Simulation summary

[GGA-PBE] Cd4Hg2S5Te (P3m1): bulk modulus = 48 GPa
[rigid-ion Morse (force field)] Mn2ZrTiO6 (R3) (remark: not the ground state): bulk modulus = 139 GPa
[PET-MAD-S 1.6+D3(BJ) (machine-learned potential)] AgLiSb2F12 (R-3m): formation energy = -2.45 eV per atom
[r²SCAN] V6CN5 (P2/m), -1% biaxial strain in the (001) plane: longest distance from N to its first shell of neighbours = 2.100 Å, strain normal to the (001) plane = 0.799 %
[GGA-PBEsol] SrFe2P4O14 (P-1), under biaxial strain of +1.5% in the (001) plane (remark: not the ground state): lattice constant a = 4.890 Å, lattice constant b = 7.253 Å, lattice constant c = 7.763 Å, density = 3.461 g/cm³, mean distance to the nearest neighbour = 1.622 Å, shortest distance from Fe to its first shell of neighbours = 1.943 Å [lab value: SrFe2P4O14 (P-1): a = 4.795, b = 7.108, c = 7.83 Å (diffraction, on the paper's own axes)]
[PET-OMat-S (machine-learned potential)] NbCo2Mo (P4mm) (remark: without LO-TO splitting): highest zone-center phonon frequency = 224 cm⁻¹
[SCAN] matlockite (PbFCl) (P4/nmm) (remark: doubtful): hole mass (harmonic mean over directions) = 1.451 m_e
[HSE06@PBE] Ba2LaRuO6 (P-1), +1% uniaxial strain parallel to [100]: largest spin moment on one atom = 1.990 μB [lab value: unstrained Ba2LaRuO6 (P-1): ordered moment = 1.96 μB (powder, for Ru, neutron diffraction)]
[GGA-PBEsol] Cd4S2SeTe (Pmmm): lattice constant a = 3.946 Å, lattice constant b = 5.633 Å, lattice constant c = 7.970 Å, density = 6.753 g/cm³, mean distance to the nearest neighbour = 2.761 Å
[r²SCAN] LaLuAl2O6 (R32): mean electron effective mass = 1.54 electron masses
[GGA-PBEsol] InAlPSb (P-4m2): shear modulus (Hill average) = 29.55 GPa, Young's modulus (Hill average) = 76.13 GPa, elastic constant C11 = 107.3 GPa, elastic constant C12 = 27.39 GPa, elastic constant C13 = 45.97 GPa, elastic constant C33 = 85.36 GPa
[LDA] ordered GaAs0.75Sb0.25 (R3m), under biaxial strain of -2.4% in the (0001) plane: energy relative to the unstrained cell = 13.42 meV/atom, mean in-plane stress, positive in tension = -3.927 GPa
[GGA-PBE] spinel MgCo2O4, starting from the Fd-3m phase: calculated smallest direct gap = 0.896 eV
[GGA-PBE] bct In (remark: doubtful: the cell's symmetry or starting geometry may have kept it from a lower structure): lattice constant a = 3.459 Å, lattice constant c = 4.594 Å, mean distance to the nearest neighbour = 3.355 Å [lab value: a = 3.252, c = 4.946 Å (tetragonal, 299 K)]
[GGA-PBE] Ag3CuBr4 (R-3m), fixed Ag3CuCl4 cell: mean distance to the nearest neighbour = 2.723 Å, mean distance from the Br site to its 6 nearest neighbours = 2.748 Å
[PET-OMAD-S (machine-learned potential)] WTi3C4 (R-3m), +1.6% (10-10) biaxial strain, out-of-plane dimension fixed: energy relative to the unstrained cell = 9.878 meV/atom, mean in-plane stress, positive in tension = 9.578 GPa
[HSE] Ga2BP3 (P3m1), under 1.5 GPa pressure: calculated smallest direct gap = 1.780 eV
[PET-MAD-S 1.6 (machine-learned potential)] Li2TaNbO6 (R3), under biaxial strain of -1.2% in the (0001) plane: energy relative to the unstrained cell = 3.452 meV/atom, mean in-plane stress, positive in tension = -4.178 GPa
[PET-OMat-S+D3(BJ) (machine-learned potential)] ordered MoS1.5Te0.5 (P3m1), +1.5% uniaxial strain parallel to [0001]: lowest optical phonon at the zone centre (negative if imaginary) = 27.51 cm⁻¹
[LDA] famatinite Cu3SbS4 (I-42m), under biaxial strain of -3% in the (100) plane: volume = 18.2 Å³ per atom [lab value: unstrained Cu3SbS4 (I-42m): volume = 19.55 Å³/atom (diffraction)]
[GGA-PBE] Na2BaMgPNO8 (P3), +2.4% uniaxial strain along [11-20]: volume = 12.4 Å³ per atom
[LDA] Pd3Ir (C2/c), fixed Pd3Ni cell: density of states within about 0.2 eV of the Fermi level = 1.329 states/eV per atom
[MACE-MPA-0 (machine-learned potential)] Pb2HfTiO6 (P4/mmm): elastic constant C44 = 79.89 GPa, Poisson's ratio (Hill average) = 0.286, longitudinal speed of sound in a polycrystal = 5.627 km/s, transverse speed of sound in a polycrystal = 3.081 km/s, elastic Debye temperature = 429.9 K
[GGA-PBEsol] Pt2Pd2GeSi3 (Pm), -0.75% uniaxial strain along [010]: longest distance from Pt to its first shell of neighbours = 2.963 Å, mean transverse strain = 0.317 %